Computed values

tetragonal SrSnO3 (I4/mcm); DFT-PBEsol; average volume per atom: 13.2 A^3/atom [experiment: SrSnO3 (Pnma): volume 13.07 Å³/atom (diffraction)]
LiInS2 (P3m1); DFT-PBEsol; average volume per atom: 22.5 A^3/atom [experiment: LiInS2 (Pna21): volume 22.43 Å³/atom (diffraction)]
Al₂InN₆Sc₃ (C2, no. 5), -1% [001] uniaxial strain; DFT-r2SCAN; average volume per atom: 10.6 A^3/atom
Sc2In2As3N (I4/mmm); DFT-PBEsol; average volume per atom: 19.4 A^3/atom